| Formula | Space group | System | Functional | Remark | Result | measured |
|---|---|---|---|---|---|---|
| Sb4NI | P3m1 | - | rev-vdW-DF2 | - | volume 26.2 A^3/atom | - |
| HfMo2CN2 | I4/mmm | - | SevenNet-l3i5 (machine-learned potential) | without LO-TO splitting | ω_max(Γ) 862 1/cm | - |
| BiZrBaNaO6 | P4/nmm | - | GGA-PBE | doubtful | electron band mass 0.37 mₑ | - |
| CaPbO3 | Pm-3m | - | GGA-PBEsol | - | volume 14.8 A^3/atom | - |
| GeTeO4 | Cmmm | - | GGA-PBEsol | - | density 6.150 g/cm3; mean NN distance 1.960 Å; unit cell dimension a 6.755 Å; b-axis lattice constant 6.805 Å; lattice parameter c 3.104 Å; average nearest-neighbor distance at the 6-coordinate Ge site 1.942 Å | - |
| ScLaO3 | P63/mmc | +3% axial strain in the [0001] direction | GW (G0W0 from PBE) | - | calculated E_g 5.20 eV | unstrained ScLaO3 (Pnma): band gap 6.0 eV (onset of optical conductivity) |
| ferroelectric LiNbO3 | R3c | +0.8% uniaxial strain along [0001] | GGA-PBEsol | - | volume 10.5 A^3/atom | unstrained LiNbO3 (R3c): volume 10.62 Å³/atom (diffraction) |
| WC-type TaN | - | +1.2% (0001) biaxial strain | MACE-MPA-0 (machine-learned potential) | - | volume 11.0 A^3/atom | unstrained TaN (P-6m2): volume 10.78 Å³/atom (diffraction) |
| B4N3P | Imm2 | - | LDA | doubtful: it includes the strain energy of another functional's geometry | ΔH_f -0.82 eV/atom | - |
| Al2ScLuO6 | Imm2 | - | GGA-PBEsol | - | softest optical mode frequency at q = 0 (negative if unstable) -77.89 1/cm; average electronic part of the relative permittivity 4.383; polarization-averaged long-wavelength refractive index 2.094 | - |
| Rb3As5O9 | P31m | - | GGA-PBE | - | ΔH_f -1.43 eV/atom | - |
| NiPtGeSi | Pm | - | PET-OMat-S (machine-learned potential) | - | volume 14.5 A^3/atom | - |
| Ti3TaSi4 | Pmmm | - | PET-OMAD-S (machine-learned potential) | - | softest optical mode frequency at q = 0 (negative if unstable) -43.30 1/cm | - |
| Ni5PtFe2 | Cmmm | - | EAM (force field) | - | bulk modulus B 177 GPa | - |
| BaSrTi2O6 | P4/mmm | +4.5% shear strain between [110] and [001] | GGA-PBE | - | mean NN distance 2.144 Å; distance from oxygen to the closest atom in its first coordination shell 1.990 Å; longest O–neighbour distance in the first coordination sphere 1.994 Å | - |
| VNb2TaO10 | Pm | -0.5% axial strain in the [100] direction | GGA-PBEsol | - | unit cell dimension a 3.905 Å; b-axis lattice constant 3.774 Å; lattice parameter c 12.66 Å; density 5.139 g/cm3; mean NN distance 1.829 Å; distance from tantalum to the closest atom in its first coordination shell 1.867 Å | - |
| W2Re2SeTe7 | Pm | - | rSCAN | - | calculated E_g 0.00 eV | - |
| NbSe2 | - | two-dimensional crystal, in-plane uniaxial ε = +0.5%, ⊥ shortest lattice translation | PW91 | - | calculated E_g 0.00 eV | - |
| GaInNAs | Pmm2 | - | PET-OMat-S (machine-learned potential) | - | softest optical mode frequency at q = 0 (negative if unstable) 90.59 1/cm | - |
| Sn4Ge7Si | P3m1 | +1.6% (0001) biaxial strain | LDA | doubtful | energy difference ΔE with respect to the unstrained lattice 5.241 meV per atom | - |
| ordered Mg0.5Zn0.5SiO3 | C2/c | +0.75% shear deformation between [100] and [010] | HSE06+D3(BJ) | doubtful: the cell may not be fully relaxed | calculated E_g 5.97 eV | - |
| Ti2TaHfO8 | Cmmm | - | GGA-PBEsol | - | volume 11.3 A^3/atom | - |
| MgNi2O3 | P-3m1 | - | PET-OMat-S (machine-learned potential) | - | volume 9.5 A^3/atom | - |
| HfSSe | R3m | -1% axial strain in the [1-100] direction | GGA-PBE | - | volume 24.6 A^3/atom | - |
| VNb4C2N3 | Cm | -3% (001) biaxial strain | GGA-PBEsol | - | longest V–neighbour distance in the first coordination sphere 2.292 Å; strain component in the direction normal to (001) 2.214 % | - |
| RhVCd3O6 | P-1 | - | PBE+U | - | volume 13.2 A^3/atom | - |
| Ga2InB2P5 | I-4m2 | +0.5% (001) biaxial strain | GGA-PBEsol | - | energy difference ΔE with respect to the unstrained lattice 0.378 meV per atom; half-trace of the in-plane stress tensor (compression negative) 0.963 GPa | - |
| Zn2SnO4 | Pbam | - | GGA-PBE | - | ΔH_f -1.49 eV/atom | - |
| ordered In0.5Ga0.5P0.5Sb0.5 | R3m | -0.5% (0001) biaxial strain | r²SCAN+D3(BJ)-ATM | - | energy difference ΔE with respect to the unstrained lattice 0.574 meV per atom; half-trace of the in-plane stress tensor (compression negative) -0.660 GPa | - |
| Ga2S3 | Cc | constrained to the Ga2Se3 lattice | HSE06@PBE | doubtful | calculated E_g 2.40 eV | unstrained Ga2S3 (monoclinic, Cc): band gap 3.05 eV (single crystal, 300 K, thermoreflectance) |
| MnNi | P4/mmm | -0.75% axial strain in the [001] direction | GGA-PBEsol | - | mean strain normal to the load axis 0.335 % | - |
| ScPO4 | I-4 | - | LDA | - | volume 21.2 A^3/atom | ScPO4 (I41/amd): volume 10.43 Å³/atom (diffraction) |